DFT results

PbPtTi (F-43m) / PBEsol / isotropic aggregate VP: 4.032 km/s / isotropic aggregate VS: 1.950 km/s / elastic Debye temperature θD: 238.7 K
Ir7Ge (Fm-3m) / SevenNet-l3i5 (machine-learned potential) / isotropic aggregate VP: 4.828 km/s / isotropic aggregate VS: 2.246 km/s / elastic Debye temperature θD: 308.6 K
AgSbTe2 (Amm2) / PBEsol / isotropic aggregate VP: 3.401 km/s / isotropic aggregate VS: 1.621 km/s / elastic Debye temperature θD: 181.8 K [measured: AgSbTe2 (alloy, Fm-3m): longitudinal speed of sound = 2.758 km/s (97% dense, ultrasonic pulse-echo), transverse speed of sound = 1.629 km/s (97% dense, ultrasonic pulse-echo)]
VInF6 (Fm-3m) / PET-OMat-S (machine-learned potential) / isotropic aggregate VP: 6.471 km/s / isotropic aggregate VS: 3.394 km/s / elastic Debye temperature θD: 440.9 K
Sr3PbO4 (Pm-3m) / MACE-MPA-0 (machine-learned potential) / isotropic aggregate VP: 4.910 km/s / isotropic aggregate VS: 2.783 km/s / elastic Debye temperature θD: 352.8 K
SrSiS3 (Pm-3m) / MACE-MPA-0 (machine-learned potential) / isotropic aggregate VP: 5.779 km/s / isotropic aggregate VS: 3.180 km/s / elastic Debye temperature θD: 386.0 K
Sc3AlO (Pm-3m) / MACE-MPA-0 (machine-learned potential) / isotropic aggregate VP: 7.095 km/s / isotropic aggregate VS: 4.269 km/s / elastic Debye temperature θD: 546.8 K
Dy6Al2O (Fm-3m) / MACE-MPA-0 (machine-learned potential) / isotropic aggregate VP: 3.909 km/s / isotropic aggregate VS: 2.234 km/s / elastic Debye temperature θD: 253.8 K
ordered In0.75Ga0.25N (Pm-3m) / PET-OMAD-S (machine-learned potential) / isotropic aggregate VP: 6.260 km/s / isotropic aggregate VS: 3.608 km/s / elastic Debye temperature θD: 522.0 K
Ni7Pd5 (Cmmm) / r2SCAN / isotropic aggregate VP: 5.107 km/s / isotropic aggregate VS: 2.557 km/s / elastic Debye temperature θD: 366.5 K
GaNiW4S8 (F-43m) / MACE-MPA-0 (machine-learned potential) / isotropic aggregate VP: 5.560 km/s / isotropic aggregate VS: 2.867 km/s / elastic Debye temperature θD: 368.9 K
Pt3Co2IrMo2 (Pmm2) / r2SCAN / isotropic aggregate VP: 5.147 km/s / isotropic aggregate VS: 2.691 km/s / elastic Debye temperature θD: 369.6 K
Cd12Ta (Im-3) / MACE-MPA-0 (machine-learned potential) / isotropic aggregate VP: 2.810 km/s / isotropic aggregate VS: 1.157 km/s / elastic Debye temperature θD: 137.5 K
WMn2AlB4 (Pmmm) / r2SCAN / isotropic aggregate VP: 7.382 km/s / isotropic aggregate VS: 4.419 km/s / elastic Debye temperature θD: 693.2 K
NiPt2Rh3 (C2/m) / r2SCAN / isotropic aggregate VP: 5.195 km/s / isotropic aggregate VS: 2.812 km/s / elastic Debye temperature θD: 388.5 K
PdRhV6 (Pm-3) / MACE-MPA-0 (machine-learned potential) / isotropic aggregate VP: 5.924 km/s / isotropic aggregate VS: 3.024 km/s / elastic Debye temperature θD: 422.5 K
Pt (Fm-3m) / EAM (force field) / isotropic aggregate VP: 3.939 km/s / isotropic aggregate VS: 1.320 km/s / elastic Debye temperature θD: 181.1 K [measured: longitudinal speed of sound = 4.08 km/s (polycrystal), transverse speed of sound = 1.67 km/s (polycrystal, 293 K), Debye temperature = 233 K (calorimetric)]
Zn7Fe (Fm-3m) / MACE-MPA-0 (machine-learned potential) / isotropic aggregate VP: 4.185 km/s / isotropic aggregate VS: 2.095 km/s / elastic Debye temperature θD: 290.1 K
Pd2FeTi (I4/mmm) / PBEsol / isotropic aggregate VP: 5.719 km/s / isotropic aggregate VS: 3.072 km/s / elastic Debye temperature θD: 425.2 K
Ag7Tl (Fm-3m) / SevenNet-0 (machine-learned potential) / isotropic aggregate VP: 3.010 km/s / isotropic aggregate VS: 1.120 km/s / elastic Debye temperature θD: 141.6 K
antiperovskite SnSr3O (Pm-3m) / AM05 / isotropic aggregate VP: 4.441 km/s / isotropic aggregate VS: 2.770 km/s / elastic Debye temperature θD: 303.5 K
BiTi2Sc2Sb (Cmcm) / PBEsol / isotropic aggregate VP: 4.779 km/s / isotropic aggregate VS: 2.623 km/s / elastic Debye temperature θD: 316.4 K
ZnAu2SiS3Se (Cm) / PBEsol (remark: doubtful: it relaxed to a cell whose proportions differ from the given one's by over 8%) / isotropic aggregate VP: 3.049 km/s / isotropic aggregate VS: 1.554 km/s / elastic Debye temperature θD: 188.1 K
rock salt BaO (Fm-3m) / PET-OMAD-S (machine-learned potential) / isotropic aggregate VP: 4.503 km/s / isotropic aggregate VS: 2.502 km/s / elastic Debye temperature θD: 301.1 K [measured: longitudinal speed of sound = 4.489 km/s (rock salt, 280 K, adiabatic, Hill average of single-crystal constants, ultrasonic pulse), transverse speed of sound = 2.43 km/s (rock salt, 298 K, adiabatic, Hill average of single-crystal constants, ultrasonic pulse), Debye temperature = 290.9 K (rock salt, 298 K, from elastic constants, Hill average of single-crystal elastic constants, ultrasonic pulse)]